DFT results

[r2SCAN] V2N in P42/mnm, #136: heat of formation = -1.0 eV atom⁻¹ [experiment: V2N (P-31m): formation enthalpy = -264.5 kJ/mol (298 K)]
[HSE06] Mg4(CN2)N2 in Pnma, #62: calculated smallest direct band-gap energy E_g,dir = 3.23 eV
[r2SCAN] SrCaLa8Si6O26 (10-12) in P3, #143: surface energy per unit area = 1.1 J m-2
[r2SCAN] CaGe4O9 (20-1) in C2, #5: surface energy per unit area = 1.3 J m-2
[r2SCAN+rVV10] α-NaOH in Cmcm: density = 2.17 g/cm^3, decomposition energy ΔE_d (compound minus competing phases) = 12 meV/atom, crystal binding energy relative to isolated atoms = 3.56 eV atom⁻¹ [experiment: density = 2.03 g/cm³, cohesive energy = 999.75 kJ/mol, or 3.4539 eV per atom (298 K)]
[r2SCAN] Eu4As2O in I4/mmm, #139: crystal elongation from the Wulff construction = 1, flatness of the minimum-surface-energy crystal shape = 1.05, Wulff-averaged surface energy = 0.67 J m-2, E_f of a 5 nm nanoparticle = -1.725 eV atom⁻¹, sphericity of the Wulff shape = 0.94, area fraction of {001} facets in the Wulff shape = 20.8 %
[r2SCAN+rVV10] Sc9Al3O2 in P-3m1, #164: bulk modulus K = 93 GPa
[r2SCANh] Ga3SiCN3 in Pm: calculated energy band gap = 3.8 eV
[PBE0] BeTi8Sn7F48 in Fm-3m: heat of formation = -3.1 eV atom⁻¹
[r2SCAN] Sc2S in P4/nmm, interstitial He: binding energy of a single interstitial He atom = -1.79 eV, ΔV_rel(He_i) = 4.8 Å³, difference in total cell magnetic moment (with minus without one interstitial He atom) = -1 μ_B
[r2SCAN, harmonic] orthorhombic-I HfO2 in Pbca: lowest zone-center optical phonon frequency from r2SCAN (imaginary modes shown as negative) = 83 cm⁻¹, max. phonon frequency at q = 0 (r2SCAN, without NAC) = 784 cm⁻¹, r2SCAN frequency of the softest cell-doubling mode (imaginary shown as negative) = 51 cm⁻¹, most negative vibrational frequency with the r2SCAN meta-GGA (0 if all frequencies are real) = 0 cm⁻¹, maximum phonon energy ħω_max (r²SCAN) = 784 cm⁻¹, avg. phonon freq. (DFT, r2SCAN) = 369 cm⁻¹ [experiment: HfO2 (P21/c): highest zone-centre phonon = 773 cm⁻¹ (Raman scattering)]
[r2SCAN] Ti4TaAl3 in P4/mmm, #123: shear modulus G = 54 GPa, modulus of elasticity = 142 GPa